Task: estimate the DFT-LDA result for the N_O defect in hexagonal CuInO2 (copper indium oxide) [P6_3/mmc] (6.25% N doping).
Answer: largest local spin magnetic moment μ_spin 0.172 Bohr magnetons

Task: estimate the WC result for a trigonal InGa2As3(11-20) slab [P3m1] (t_film = 6.3 Å).
Answer: CBM depth below vacuum 4.52 eV

Task: estimate the SevenNet-0 (machine-learned potential) result for the neutral Va_S defect in rhombohedral CdPbSSe [R3m] (vs. pure elements, 28 atoms/cell).
Answer: formation energy 1.22 eV

Q: What does HSE03 give for the (001) surface of GeSiO4 [P2/c] (7.0 Å film)?
A: The theoretical bandgap is 4.26 eV.

Task: estimate the WC result for the Au_Pt defect in cubic FePtNi6 [Fm-3m] (1/4 substitution).
Answer: electronic density of states near the Fermi level (within about 0.4 eV) 1.126 states/eV per atom, spin polarisation in the vicinity of the Fermi level -57.63 % and largest local spin magnetic moment μ_spin 2.942 Bohr magnetons

Q: What does rev-vdW-DF2 give for monoclinic W3MoGeSi7 [Cm]?
A: The electronic density of states near the Fermi level (within about 0.4 eV) is 0.142 states/eV per atom.

Q: What does GGA-PBEsol give for hexagonal SiC (silicon carbide) [P6_3/mmc]?
A: The V/N is 8.4 Å3/atom.
Experimentally, SiC (R3m) has a volume of 10.33 Å³/atom (diffraction).

Task: estimate the GGA-PBE result for a monoclinic Zn2Al5(001) slab [C2/m] (t_film = 8.3 Å).
Answer: vacuum work function 4.17 eV